DFT results

crystal & space group & system & measured & functional & result \\
\hline
Mg₃O₅Zn₂ & I4/mmm, #139 & at 3 GPa & - & r²SCAN & lattice constant a 2.975 Å; lattice constant c 21.06 Å; density 5.056 g/cm³; mean distance to the nearest neighbour 2.087 Å; shortest distance from O to its first shell of neighbours 2.069 Å; longest distance from O to its first shell of neighbours 2.145 Å \\
niobium(II) oxide & Pm-3m, #221 & +1% uniaxial strain along [111] & unstrained NbO (cubic, Pm-3m): density = 7.3 g/cm³ (theoretical density); unstrained NbO (vacancy-ordered rocksalt (NbO), Pm-3m): a = 4.21 Å & r²SCAN & lattice constant a 4.224 Å; density 7.200 g/cm³; mean distance to the nearest neighbour 2.112 Å; shortest distance from O to its first shell of neighbours 2.112 Å; longest distance from O to its first shell of neighbours 2.112 Å; mean transverse strain -0.296 % \\
BiO₁₂Y₆ & R-3, #148 & - & - & r²SCAN & lattice constant a 9.911 Å; lattice constant c 9.341 Å; density 5.858 g/cm³; mean distance to the nearest neighbour 2.176 Å; shortest distance from Bi to its first shell of neighbours 2.105 Å; longest distance from Bi to its first shell of neighbours 2.105 Å \\
Ge₂Ni₂Sr & I4/mmm, #139 & - & a = 4.17, c = 10.25 Å & r²SCAN & lattice constant a 4.143 Å; lattice constant c 10.39 Å; density 6.524 g/cm³; mean distance to the nearest neighbour 2.539 Å \\
K2RhO2F & P-3m1 & - & - & r²SCAN & lattice constant a 3.262 Å; lattice constant c 9.040 Å; density 4.625 g/cm³; mean distance to the nearest neighbour 2.327 Å \\
CSc₃Zn & Pm-3m, #221 & - & - & r²SCAN & lattice constant a 4.494 Å; density 3.883 g/cm³; mean distance to the nearest neighbour 2.433 Å; mean distance from C to its 6 nearest neighbours 2.247 Å \\
AgAuPtY & F222, #22 & - & - & GGA-PBEsol & lattice constant a 5.848 Å; lattice constant b 5.853 Å; lattice constant c 8.473 Å; density 13.48 g/cm³; mean distance to the nearest neighbour 2.924 Å; mean distance from Pt to its 12 nearest neighbours 2.949 Å \\
Al₂As₃In₃P₂ & R3m, #160 & -1% biaxial strain in the (0001) plane & - & HSE & lattice constant a 4.094 Å; lattice constant c 51.11 Å; density 4.601 g/cm³; mean distance to the nearest neighbour 2.492 Å; shortest distance from In to its first shell of neighbours 2.528 Å; longest distance from In to its first shell of neighbours 2.626 Å \\
yttrium orthoscandate & R32, #155 & - & YScO3 (perovskite, Pnma): density = 4.931 g/cm³ (from unit-cell volume) & r²SCAN & lattice constant a 5.575 Å; lattice constant c 14.57 Å; density 4.620 g/cm³; mean distance to the nearest neighbour 2.151 Å \\
Ag4TeS7 & P1 & +2.4% biaxial strain in the (001) plane & - & r²SCAN & lattice constant a 6.651 Å; lattice constant b 6.756 Å; lattice constant c 7.816 Å; density 4.656 g/cm³; mean distance to the nearest neighbour 2.318 Å; shortest distance from Te to its first shell of neighbours 2.350 Å \\
AlGaLi₂Se₄ & I-42m, #121 & - & - & r²SCAN & lattice constant a 5.512 Å; lattice constant c 12.08 Å; density 3.858 g/cm³; mean distance to the nearest neighbour 2.437 Å \\
F₄ORb₂STe & Cm, #8 & - & - & r²SCAN & lattice constant a 11.38 Å; lattice constant b 6.203 Å; lattice constant c 5.152 Å; density 3.863 g/cm³; mean distance to the nearest neighbour 2.169 Å; β of the conventional cell 93.07 ° \\
BSi2As & I-42d & at 4.5 GPa & - & HSE & lattice constant a 5.016 Å; lattice constant c 9.906 Å; density 3.781 g/cm³; mean distance to the nearest neighbour 2.087 Å; shortest distance from As to its first shell of neighbours 2.360 Å; longest distance from As to its first shell of neighbours 2.360 Å \\
As₂In₃N & Imm2, #44 & - & - & r²SCAN & lattice constant a 4.039 Å; lattice constant b 12.26 Å; lattice constant c 5.677 Å; density 6.005 g/cm³; mean distance to the nearest neighbour 2.336 Å \\
AlBaMg & I4/mmm, #139 & - & - & r²SCAN & lattice constant a 4.870 Å; lattice constant c 16.21 Å; density 3.259 g/cm³; mean distance to the nearest neighbour 3.147 Å \\
SrPdSiGe2 & Fmm2 & - & - & r²SCAN & lattice constant a 6.284 Å; lattice constant b 6.308 Å; lattice constant c 10.04 Å; density 6.132 g/cm³; mean distance to the nearest neighbour 2.641 Å; mean distance from Sr to its 18 nearest neighbours 3.414 Å \\
C₂GeSi & P-4m2, #115 & +2.4% biaxial strain in the (001) plane & - & r²SCAN & lattice constant a 3.232 Å; lattice constant c 4.385 Å; density 4.522 g/cm³; mean distance to the nearest neighbour 1.935 Å; shortest distance from Si to its first shell of neighbours 1.917 Å; longest distance from Si to its first shell of neighbours 1.917 Å \\
HgMg₂Se₅Zn₂ & I-4m2, #119 & at 1.5 GPa & - & r²SCAN & lattice constant a 4.107 Å; lattice constant c 29.36 Å; density 5.194 g/cm³; mean distance to the nearest neighbour 2.498 Å \\
WTiMo2Te8 & Pmm2 & at 1 GPa & - & r2SCAN+rVV10 & lattice constant a 3.561 Å; lattice constant b 13.75 Å; lattice constant c 6.200 Å; density 7.899 g/cm³; mean distance to the nearest neighbour 2.722 Å; shortest distance from W to its first shell of neighbours 2.722 Å \\
MoNTi & P4/nmm, #129 & - & - & r²SCAN & lattice constant a 3.059 Å; lattice constant c 7.572 Å; density 7.396 g/cm³; mean distance to the nearest neighbour 2.062 Å; mean distance from Mo to its nearest neighbour 2.099 Å \\
GaIn₄P₅ & I-4, #82 & - & - & r²SCAN & lattice constant a 9.187 Å; lattice constant c 5.817 Å; density 4.625 g/cm³; mean distance to the nearest neighbour 2.462 Å \\
AuNbTi & P4/nmm, #129 & - & - & r²SCAN & lattice constant a 3.333 Å; lattice constant c 9.306 Å; density 10.85 g/cm³; mean distance to the nearest neighbour 2.764 Å \\
AlAs₂Ga₄Sb₃ & Imm2, #44 & - & - & r²SCAN & lattice constant a 4.220 Å; lattice constant b 21.12 Å; lattice constant c 5.931 Å; density 5.158 g/cm³; mean distance to the nearest neighbour 2.531 Å \\
NiP₂Y & I-4m2, #119 & - & - & GGA-PBEsol & lattice constant a 3.771 Å; lattice constant c 9.083 Å; density 5.388 g/cm³; mean distance to the nearest neighbour 2.372 Å \\